Fe5Si (Cmmm) by GGA-PBEsol -> cell length a 2.788 angstrom, b-axis lattice constant 11.79 angstrom, c-axis lattice parameter 3.882 angstrom, theoretical density 7.995 g/cm^3, mean nearest-neighbor separation 2.390 angstrom
monoclinic molybdenum diphosphide (C2/m), uniaxial strain ε = +2.4% along [001] by r²SCAN -> cell length a 8.477 angstrom, b-axis lattice constant 3.153 angstrom, c-axis lattice parameter 7.671 angstrom, theoretical density 5.900 g/cm^3, mean nearest-neighbor separation 2.392 angstrom, distance from molybdenum to the closest atom in its first coordination shell 2.481 angstrom; vs measured: MoP2 (C2/m): c = 7.472 Å (X-ray diffraction, on the paper's own axes)
HfZrPt12In2 (I4/mmm), +4.5% biaxial strain in the (110) plane by r²SCAN -> cell length a 5.671 angstrom, c-axis lattice parameter 16.72 angstrom, theoretical density 17.63 g/cm^3, mean nearest-neighbor separation 2.798 angstrom, distance from indium to the closest atom in its first coordination shell 2.836 angstrom, distance from indium to the furthest atom in its first coordination sphere 3.006 angstrom
orthorhombic Mg2Cd3SSe4 (Imm2) by GGA-PBEsol -> cell length a 4.232 angstrom, b-axis lattice constant 21.09 angstrom, c-axis lattice parameter 5.974 angstrom, theoretical density 4.570 g/cm^3, mean nearest-neighbor separation 2.553 angstrom
trigonal Re2Pt2Se5Te3 (P3m1) by rVV10 -> cell length a 3.813 angstrom, c-axis lattice parameter 22.60 angstrom, theoretical density 8.987 g/cm^3, mean nearest-neighbor separation 2.635 angstrom
tetragonal SrTe3 (P-42_1m) by HSE06 -> cell length a 7.874 angstrom, c-axis lattice parameter 4.277 angstrom, theoretical density 5.891 g/cm^3, mean nearest-neighbor separation 2.971 angstrom, distance from strontium to the closest atom in its first coordination shell 3.531 angstrom, distance from strontium to the furthest atom in its first coordination sphere 4.277 angstrom
monoclinic RbLiH2Br2Cl2 (C2), uniaxial strain ε = -2.4% along [010] by HSE06 -> cell length a 10.59 angstrom, b-axis lattice constant 8.093 angstrom, c-axis lattice parameter 5.952 angstrom, theoretical density 2.533 g/cm^3, mean nearest-neighbor separation 1.933 angstrom, distance from lithium to the closest atom in its first coordination shell 2.483 angstrom
CdZnS2 (P-4m2), -1.6% biaxial strain in the (110) plane by GGA-PBEsol -> cell length a 3.943 angstrom, c-axis lattice parameter 11.14 angstrom, theoretical density 4.640 g/cm^3, mean nearest-neighbor separation 2.395 angstrom, distance from cadmium to the closest atom in its first coordination shell 2.497 angstrom, distance from cadmium to the furthest atom in its first coordination sphere 2.501 angstrom
tetragonal RbCdCl2Br (P4/mmm), uniaxial strain ε = -1% along [001] by HSE06 -> cell length a 5.257 angstrom, c-axis lattice parameter 5.490 angstrom, theoretical density 3.817 g/cm^3, mean nearest-neighbor separation 2.869 angstrom, distance from cadmium to the closest atom in its first coordination shell 2.628 angstrom, distance from cadmium to the furthest atom in its first coordination sphere 2.745 angstrom
tetragonal Fe4CoPd2Ni (I4/mmm) by GGA-PBEsol -> cell length a 5.149 angstrom, c-axis lattice parameter 7.262 angstrom, theoretical density 9.553 g/cm^3, mean nearest-neighbor separation 2.571 angstrom, distance from palladium to the closest atom in its first coordination shell 2.571 angstrom, distance from palladium to the furthest atom in its first coordination sphere 2.575 angstrom
rhombohedral nickel titanium trioxide (R32) by r²SCAN (remark: not the ground state) -> cell length a 5.003 angstrom, c-axis lattice parameter 27.64 angstrom, theoretical density 5.141 g/cm^3, mean nearest-neighbor separation 1.955 angstrom, distance from oxygen to the closest atom in its first coordination shell 1.932 angstrom, distance from oxygen to the furthest atom in its first coordination sphere 2.135 angstrom; vs measured: NiTiO3 (R-3): density = 5.08 g/cm³
rhombohedral LaYScAlO6 (R3) by r²SCAN -> cell length a 5.617 angstrom, c-axis lattice parameter 13.63 angstrom, theoretical density 5.294 g/cm^3, mean nearest-neighbor separation 2.024 angstrom, distance from lanthanum to the closest atom in its first coordination shell 2.312 angstrom, distance from lanthanum to the furthest atom in its first coordination sphere 2.312 angstrom
monoclinic C4H6O4 (P2_1/c) by r²SCAN+D3(BJ) -> cell length a 3.693 angstrom, b-axis lattice constant 10.27 angstrom, c-axis lattice parameter 6.845 angstrom, theoretical density 1.536 g/cm^3, mean nearest-neighbor separation 1.153 angstrom, conventional unit-cell parameter β 100.2 °; vs measured: a = 3.873, b = 11.875 Å (273 K, X-ray diffraction, on the paper's own axes)
hexagonal Ru9Pt (P-6m2), at 10 gigapascals by r²SCAN -> cell length a 2.689 angstrom, c-axis lattice parameter 21.33 angstrom, theoretical density 13.74 g/cm^3, mean nearest-neighbor separation 2.609 angstrom, distance from platinum to the closest atom in its first coordination shell 2.689 angstrom, distance from platinum to the furthest atom in its first coordination sphere 2.744 angstrom
rhombohedral Ag3CuSe2 (R32) by r²SCAN -> cell length a 7.271 angstrom, c-axis lattice parameter 8.343 angstrom, theoretical density 7.109 g/cm^3, mean nearest-neighbor separation 2.511 angstrom, minimum Ag–neighbor distance d_min 2.722 angstrom; vs measured: Ag1.5Cu0.5Se (alloy, fcc, Fm-3m): density = 7.95 g/cm³ (523 K, X-ray diffraction)
hexagonal La5Sb3 (P6_3/mcm) by GGA-PBEsol -> cell length a 9.445 angstrom, c-axis lattice parameter 6.538 angstrom, theoretical density 6.969 g/cm^3, mean nearest-neighbor separation 3.216 angstrom; vs measured: a = 9.42, c = 6.62 Å (D8_8)
orthorhombic CoPtCuAl3 (Pmm2) by GGA-PBEsol -> cell length a 4.191 angstrom, b-axis lattice constant 4.197 angstrom, c-axis lattice parameter 5.424 angstrom, theoretical density 6.936 g/cm^3, mean nearest-neighbor separation 2.468 angstrom
orthorhombic Hf2TiVO8 (Pmm2), at 1.5 gigapascals by r²SCAN -> cell length a 3.827 angstrom, b-axis lattice constant 3.896 angstrom, c-axis lattice parameter 9.971 angstrom, theoretical density 6.520 g/cm^3, mean nearest-neighbor separation 1.960 angstrom, distance from hafnium to the closest atom in its first coordination shell 1.991 angstrom
MnPd (P4/mmm) by GGA-PBEsol -> cell length a 2.773 angstrom, c-axis lattice parameter 3.627 angstrom, theoretical density 9.609 g/cm^3, mean nearest-neighbor separation 2.671 angstrom; vs measured: a = 2.877, c = 3.585 Å (diffraction)
Hf5S2Se6Te2 (P3m1), -1.2% biaxial strain in the (0001) plane by r²SCAN+D3(BJ) -> cell length a 3.711 angstrom, c-axis lattice parameter 31.51 angstrom, theoretical density 7.447 g/cm^3, mean nearest-neighbor separation 2.647 angstrom, distance from tellurium to the closest atom in its first coordination shell 2.857 angstrom, distance from tellurium to the furthest atom in its first coordination sphere 2.869 angstrom
rhombohedral MoTiCSi (R3m), at 1.5 gigapascals by r²SCAN -> cell length a 3.064 angstrom, c-axis lattice parameter 19.11 angstrom, theoretical density 5.897 g/cm^3, mean nearest-neighbor separation 2.241 angstrom, distance from molybdenum to the closest atom in its first coordination shell 2.118 angstrom, distance from molybdenum to the furthest atom in its first coordination sphere 2.118 angstrom
rhombohedral SrLu2HfO6 (R-3), +2% equibiaxial strain in (0001) by HSE06 -> cell length a 5.987 angstrom, c-axis lattice parameter 14.89 angstrom, theoretical density 7.672 g/cm^3, mean nearest-neighbor separation 2.169 angstrom, distance from strontium to the closest atom in its first coordination shell 2.558 angstrom, distance from strontium to the furthest atom in its first coordination sphere 2.558 angstrom
cubic Zr4BN3 (Pm-3m), at 4 gigapascals by r²SCAN -> cell length a 4.630 angstrom, theoretical density 6.987 g/cm^3, mean nearest-neighbor separation 2.315 angstrom, distance from nitrogen to the closest atom in its first coordination shell 2.315 angstrom, distance from nitrogen to the furthest atom in its first coordination sphere 2.315 angstrom, relative volume change -1.638 %
orthorhombic InGaSb2 (Cmmm) by GGA-PBEsol -> cell length a 6.732 angstrom, b-axis lattice constant 15.17 angstrom, c-axis lattice parameter 3.812 angstrom, theoretical density 7.305 g/cm^3, mean nearest-neighbor separation 3.124 angstrom
rock salt uranium monoantimonide by GGA-PBEsol -> cell length a 6.092 angstrom, theoretical density 10.57 g/cm^3, mean nearest-neighbor separation 3.046 angstrom, minimum U–neighbor distance d_min 3.046 angstrom; vs measured: a = 6.197 Å (NaCl structure), density = 9.98 g/cm³ (NaCl type)
Ca2CdPBi (Cmc21) by GGA-PBEsol -> cell length a 4.378 angstrom, b-axis lattice constant 17.34 angstrom, c-axis lattice parameter 6.896 angstrom, theoretical density 5.488 g/cm^3, mean nearest-neighbor separation 2.843 angstrom
rhombohedral Ti3Te4 (R-3), +2% equibiaxial strain in (0001) by r²SCAN -> cell length a 10.99 angstrom, c-axis lattice parameter 11.75 angstrom, theoretical density 5.304 g/cm^3, mean nearest-neighbor separation 2.716 angstrom, distance from tellurium to the closest atom in its first coordination shell 2.711 angstrom, distance from tellurium to the furthest atom in its first coordination sphere 2.882 angstrom
rhombohedral Y2Zr2Rh3 (R-3m) by r²SCAN -> cell length a 4.597 angstrom, c-axis lattice parameter 24.49 angstrom, theoretical density 7.438 g/cm^3, mean nearest-neighbor separation 2.823 angstrom, distance from rhodium to the closest atom in its first coordination shell 2.765 angstrom, distance from rhodium to the furthest atom in its first coordination sphere 3.357 angstrom
BeTe (F-43m) by HSE06 -> cell length a 5.630 angstrom, theoretical density 5.085 g/cm^3, mean nearest-neighbor separation 2.438 angstrom, distance from tellurium to the closest atom in its first coordination shell 2.438 angstrom, distance from tellurium to the furthest atom in its first coordination sphere 2.438 angstrom; vs measured: a = 5.63 Å (zincblende), density = 5.09 g/cm³ (zincblende, calculated density)
Ca3SiO (Pnma), +1% biaxial strain in the (010) plane by HSE06 -> cell length a 6.721 angstrom, b-axis lattice constant 9.377 angstrom, c-axis lattice parameter 6.741 angstrom, theoretical density 2.569 g/cm^3, mean nearest-neighbor separation 2.521 angstrom, distance from oxygen to the closest atom in its first coordination shell 2.359 angstrom; vs measured: Ca3SiO (Pnma): a = 6.666, b = 9.426, c = 6.676 Å (diffraction, on the paper's own axes)
orthorhombic Nb16CuPt (Cmmm), +1.6% equibiaxial strain in (010) by r²SCAN -> cell length a 10.09 angstrom, b-axis lattice constant 13.53 angstrom, c-axis lattice parameter 4.671 angstrom, theoretical density 9.089 g/cm^3, mean nearest-neighbor separation 2.777 angstrom, distance from platinum to the closest atom in its first coordination shell 2.809 angstrom
tetragonal Fe3Pt4Cu (P4/mmm) by GGA-PBEsol -> cell length a 2.701 angstrom, c-axis lattice parameter 14.65 angstrom, theoretical density 15.71 g/cm^3, mean nearest-neighbor separation 2.638 angstrom